{"formula": "tetragonal Ga3In4Sb7", "sg": "I-4m2", "xc": "DFT-r2SCAN", "lattice parameter a [Å]": 4.507, "unit-cell edge length c [Å]": 44.69}
{"formula": "monoclinic WSrBa2O6", "sg": "C2/m", "case": "(0 1 0)-oriented surface, 12.0 Å thick film", "xc": "WC", "remark": "doubtful: it includes the strain energy of another functional's geometry", "surface energy σ [J m⁻²]": 0.89}
{"formula": "SnGeBi2Se5", "sg": "Cm", "case": "Sb substituting for Sn, 1 in 4", "xc": "DFT-HSE06", "remark": "doubtful: the k-mesh, or the interpolation on it, may be too coarse", "calculated widest band gap in the vicinity of the Fermi level [eV]": 0.626}
{"formula": "Cd3ZnS3Te", "sg": "R3m", "case": "(11-20) surface, 8.3 Å film", "xc": "DFT-HSE06", "remark": "doubtful: it includes the strain energy of another functional's geometry", "surface energy σ [J m⁻²]": 0.57}
{"formula": "Rb2K2CdP2", "sg": "R-3m", "case": "(11-20) surface, 8.7 Å film", "xc": "SG4", "ionization energy [eV]": 2.59}
{"formula": "monoclinic Ag2TeS3", "sg": "Cc", "case": "(0 1 0)-oriented surface, 5.7 Å thick film", "xc": "PBEsol+D3", "ionization energy [eV]": 5.27}
{"formula": "WC-type zirconium monotelluride", "case": "Ti_Zr center, site fraction 1/18", "xc": "SG4", "mean density of states in a window of roughly ±0.4 eV centred on E_F [states/eV per atom]": 0.300}
{"formula": "trigonal In2GeSTe2", "sg": "P3m1", "xc": "DFT-PBEsol", "remark": "without LO-TO splitting", "top zone-centre optical mode [1/cm]": 174}
{"formula": "orthorhombic Sr3GeSe4", "sg": "Pmn21", "case": "neutral O_i center, 32 atoms per supercell, pure elements as reference", "xc": "r2SCAN+rVV10", "ΔE_f [eV]": -1.58}
{"formula": "tetragonal V4SiSb2", "sg": "I4/mcm", "xc": "GAM", "calculated band gap E_g [eV]": 0.00}
{"formula": "monoclinic Sn2CuAu3Ag5", "sg": "Cm", "xc": "DFT-r2SCAN", "mean density of states in a window of roughly ±0.4 eV centred on E_F [states/eV per atom]": 0.314}
{"formula": "cubic Al8Fe5", "sg": "I-43m", "xc": "HSE12s", "mean density of states in a window of roughly ±0.4 eV centred on E_F [states/eV per atom]": 0.260, "spin polarization near E_F [%]": -7.90, "highest spin moment of any atom [μ_B]": 2.971}
{"formula": "rhombohedral AlGa2BAs4", "sg": "R3m", "xc": "DFT-r2SCAN", "E_f [eV per atom]": -0.26}
{"formula": "triclinic Hg4CdSeS4", "sg": "P1", "xc": "PET-OMAD-S (machine-learned potential)", "polycrystalline transverse sound velocity [km s⁻¹]": 1.414, "θ_D from the mean sound velocity [K]": 160.8}
{"formula": "rhombohedral GaIn4As5", "sg": "R3m", "xc": "DFT-PBEsol", "remark": "without LO-TO splitting", "top zone-centre optical mode [1/cm]": 245, "expt.": "In0.8Ga0.2As (alloy, F-43m): highest zone-centre phonon = 250 cm⁻¹ (far-infrared reflectivity)"}
{"formula": "triclinic K2H4CdCr2O10", "sg": "P-1", "xc": "PET-MAD-S 1.6 (machine-learned potential)", "G_H [GPa]": 16.45, "polycrystalline Young's modulus (Hill) [GPa]": 43.05, "ν (Hill average)": 0.308}
{"formula": "tetragonal FeNi3", "sg": "P4/nmm", "case": "(1 0 0)-oriented surface, 7.3 Å thick film", "xc": "SOGGA", "WF [eV]": 4.36}
{"formula": "In5Nb2", "case": "(100) film, thickness ~10 Å, Zn replacing the outermost In atoms", "xc": "DFT-HSE06", "WF [eV]": 3.97}
{"formula": "tetragonal RhWV2", "sg": "P4/mmm", "case": "(1 1 0)-oriented surface, 6.4 Å thick film", "xc": "DFT-HSE06", "WF [eV]": 4.61}
{"formula": "beta-magnesium molybdate", "case": "Se_O center (site 1 of 5), site fraction 1/32", "xc": "DFT-PBEsol", "remark": "doubtful: the cell isn't fully relaxed", "energy of substitution [eV]": 5.11}
{"formula": "CuAl2-type iron digermanide", "case": "Sc_Ge center, site fraction 1/16", "xc": "DFT-PBEsol", "energy of substitution [eV]": -1.21}
{"formula": "orthorhombic RhNbP", "sg": "Pnma", "case": "neutral V_Nb center, 24 atoms per supercell, pure elements as reference", "xc": "DFT-HSE06", "remark": "doubtful: it includes the strain energy of another functional's geometry", "ΔE_f [eV]": 1.72}
{"formula": "WCo5Pt6", "sg": "Cmmm", "case": "(010) surface, 5.7 Å film", "xc": "DFT-r2SCAN", "WF [eV]": 4.89}
{"formula": "Co2NiB", "sg": "I-4", "case": "(100) surface, 8.4 Å film", "xc": "DFT-PBEsol", "WF [eV]": 4.85}
{"formula": "monoclinic Zn4Au2Mg3", "sg": "C2/m", "xc": "DFT-HSE06", "remark": "doubtful: it includes the strain energy of another functional's geometry", "E_f [eV per atom]": -0.26}
{"formula": "Sr4GaSi3", "sg": "Pmm2", "case": "As substituting for Si (site 1 of 3), 1 in 12", "xc": "DFT-HSE06", "remark": "doubtful: it includes the strain energy of another functional's geometry", "energy of substitution [eV]": -0.84}
{"formula": "monoclinic ZnPd7Sb2As2", "sg": "C2/m", "case": "Al_Zn center, site fraction 1/4", "xc": "DFT-r2SCAN", "mean density of states in a window of roughly ±0.4 eV centred on E_F [states/eV per atom]": 0.408}
{"formula": "triclinic VS2N3Br2", "sg": "P-1", "case": "neutral S_N center (site 2 of 3), 32-atom simulation cell", "xc": "HSE06+D3(BJ)", "remark": "doubtful: differences from other cells or methods may come from unequal k-meshes, smearings or other settings", "highest spin moment of any atom [μ_B]": 1.061}
{"formula": "monoclinic Hf2S3Se", "sg": "P21/m", "xc": "rVV10", "remark": "doubtful", "electron band mass [m₀]": 0.56}
{"formula": "orthorhombic MgGeP2 (magnesium germanium phosphide)", "sg": "Fdd2", "xc": "DFT-HSE06", "V/N [Å³/atom]": 21.9}
{"formula": "Cd2Hg8S5Se5", "sg": "Cm", "case": "In substituting for Hg (site 8 of 8), 1 in 16", "xc": "DFT-HSE06", "calculated widest band gap in the vicinity of the Fermi level [eV]": 0.273, "calculated energy gap between occupied and unoccupied states [eV]": 0.000}
{"formula": "orthorhombic PdV4", "sg": "Fmmm", "case": "(0 1 0)-oriented surface, 4.2 Å thick film", "xc": "DFT-HSE06", "calculated band gap E_g [eV]": 0.00}